DFT results

Compound	Space group	experiment	Method	Result
RhSn4	No. 59	-	GGA-PBE	energy of formation -0.20 eV/atom
SrEuNi4P4	No. 123	-	r²SCAN	bulk modulus 88 GPa
CuCoO3	R-3	-	r2SCAN+rVV10	volume 8.9 Å³/atom
CsLaHf2S6	No. 162	-	r²SCAN	energy of formation -1.96 eV/atom
V5N2H4	I4/mmm	-	GGA-PBE	shear modulus 105 GPa; Young's modulus 261 GPa
SrCaSi	No. 62	-	r2SCAN+rVV10	energy of formation -0.56 eV/atom
Na2PdO3	No. 12	-	GGA-PBE	net moment 0.00 μB/atom
Mn4Pt5Ga	No. 38	-	GGA-PBE	calculated band gap 0.00 eV
Cu4Mn7O16	No. 6	-	r²SCAN	energy of formation -1.67 eV/atom
KPrP4O12	P21	volume 13.73 Å³/atom (296 K, diffraction)	r²SCAN	volume 13.9 Å³/atom
LiCu2NbS4	No. 82	-	r²SCAN	volume 19.4 Å³/atom
tetragonal CoSe	P4/nmm	-	r2SCAN+rVV10	largest atomic moment 1.59 μB; magnetisation 0.00 T; size of the spin polarisation at Fermi level 0.0 %; lead of parallel spins over the best other order -74 meV per magnetic atom
TaSiICl7	No. 1	-	r2SCAN+rVV10	volume 27.7 Å³/atom
TlFe2F7	No. 26	-	r2SCAN+U	largest atomic moment 4.04 μB; magnetisation 0.00 T; lead of parallel spins over the best other order -105 meV per magnetic atom
TiZn2	No. 191	-	r²SCAN	largest atomic moment 0.58 μB; magnetisation 0.00 T; size of the spin polarisation at Fermi level 0.0 %; lead of parallel spins over the best other order -12 meV per magnetic atom
BiSbTeS2	No. 14	-	r2SCAN+D4	energy of formation -0.28 eV/atom